Simulation summary

Compound & Symmetry & Case & Theory & Remark & Calculated energy band gap [eV] & observed \\
\hline
triclinic CdInAlSe$_{3}$Te & #1 & ε_[100] = +2.4%, uniaxial & r2SCAN meta-GGA & - & 1.76 & - \\
hexagonal silica (SiO$_{2}$) & #182 & ε_[0001] = +2.4%, uniaxial & HSE06 hybrid DFT & - & 7.26 & unstrained SiO2 (amorphous, fused silica): band gap 9.0 eV (298 K) \\
tetragonal Cu$_{2}$HgSnS$_{4}$ & #121 & - & LAK & - & 0.19 & band gap 0.83 eV (powder, UV/Vis/NIR diffuse reflectance) \\
orthorhombic La$_{3}$CuNi & #63 & - & HSE12s & - & 0.00 & - \\
tetragonal Al$_{4}$AsSe$_{3}$ & #139 & with the lattice vectors of Al$_{4}$AsS$_{3}$ & DFT-LDA & - & 0.00 & - \\
tetragonal Mg$_{2}$ScZrAu$_{2}$Ag$_{2}$ & #115 & - & HSE06 hybrid DFT & - & 0.00 & - \\
CoNi3Si8 & Pm-3m & - & SCAN & - & 0.00 & - \\
Ga2BP3 & P3m1 & - & TPSSh & - & 1.52 & - \\
triclinic MgIn$_{2}$SeS$_{3}$ & #1 & ε_[100] = +2.4%, uniaxial & r2SCAN0+SOC & - & 3.62 & - \\
monoclinic PtAu$_{2}$ & #12 & ε_[100] = +2.4%, uniaxial & HSE06 hybrid DFT & - & 0.00 & - \\
orthorhombic BaMg$_{2}$O$_{3}$ & #71 & at 2 GPa & rMS-RPBEl & - & 3.53 & - \\
MgS & P63/mmc & on the lattice of MgSe & DFT (PBEsol) & - & 2.47 & - \\
tetragonal Ag$_{2}$CuAuGa$_{8}$ & #139 & - & HSE06 hybrid DFT & - & 0.00 & - \\
YGa3Al2N6 & P-4m2 & on the lattice of ScGa3Al2N6 & B3LYP & - & 3.44 & - \\
β-silicon nitride & - & - & TPSSh & - & 5.31 & Si3N4 (amorphous): band gap 5.0 eV (stoichiometric) \\
monoclinic Ta$_{2}$VFeCo$_{2}$ & #12 & - & WC & - & 0.00 & - \\
tetragonal SnZrSe$_{4}$ & #82 & - & DFT-LDA & - & 0.84 & - \\
MnP-type PtGe & Pnma & +1.5% biaxial strain in the (100) plane & HSE12s+SOC & - & 0.00 & unstrained PtGe (Pnma): band gap 0 eV (a metal, no gap) \\
tetragonal silver gallium selenide (AgGaSe$_{2}$) & #115 & ε = +2.4% along [110], all other strain components zero & HSE06 hybrid DFT & - & 0.83 & unstrained AgGaSe2 (chalcopyrite, I-42d): band gap 1.83 eV (300 K) \\
rhombohedral ordered In$_{0.25}$Ga$_{0.75}$P$_{0.75}$As$_{0.25}$ & #160 & - & MS0 & doubtful: the differences between the cells may be largely numerical noise or rounding & 0.69 & - \\
orthorhombic Hf$_{2}$NbRh$_{6}$Zn$_{3}$ & #71 & - & DFT-LDA & - & 0.00 & - \\
trigonal ordered GaP$_{0.75}$As$_{0.25}$ & #156 & -1% (11$\bar{2}$0) biaxial strain & HSE06 hybrid DFT & - & 1.74 & GaP0.75As0.25 (alloy, F-43m): band gap 2.12 eV (300 K, indirect, single-crystal epitaxial film, optical measurement) \\
orthorhombic ordered AlAs$_{0.5}$Sb$_{0.5}$ & #31 & at 3 GPa & DSH & - & 1.40 & - \\
wurtzite BP & P63mc & -3% biaxial strain in the (0001) plane & M06-HF & - & 4.96 & unstrained BP (adamantine, F-43m): band gap 2.0 eV (300 K) \\
RbCdIrCl6 & P312 & - & HISS & - & 4.73 & - \\
monoclinic IrSnTe$_{4}$ & #12 & ε_[001] = +4.5%, uniaxial & DFT (PBEsol) & - & 0.00 & - \\
trigonal ordered Zr$_{0.5}$Ti$_{0.25}$Hf$_{0.25}$N & #156 & - & r2SCAN meta-GGA & - & 0.00 & - \\
tetragonal ordered Sc$_{0.5}$Ga$_{0.5}$N & #129 & - & MS-PBEl & - & 0.76 & - \\
tetragonal Rh$_{3}$Al$_{5}$ & #99 & - & HISS & - & 0.00 & - \\
tetragonal BaZnSnSi$_{2}$ & #119 & - & HSE03 & - & 0.00 & - \\
TiW2 & P-3m1 & - & HSE12+SOC & - & 0.00 & - \\
InAl2P3 & I-4m2 & +2% biaxial strain in the (001) plane & HSE06 hybrid DFT & - & 2.29 & - \\